Benchmark for EuGa2 (P6/mmm)

### Lattice constant a
| source | value | notes |
|---|---|---|
| DFT (PBEsol) | 4.368 Å | calculated |
| lab | 4.345 Å | AlB2 type |

### Lattice constant c
| source | value | notes |
|---|---|---|
| DFT (PBEsol) | 3.926 Å | calculated |
| lab | 4.52 Å | diffraction |

### Volume
| source | value | notes |
|---|---|---|
| r2SCAN meta-GGA | 23.75 Å³/atom | calculated |
| DFT (PBE) | 23.97 Å³/atom | calculated |
| DFT (PBEsol) | 21.62 Å³/atom | calculated |
| lab | 24.63 Å³/atom | diffraction |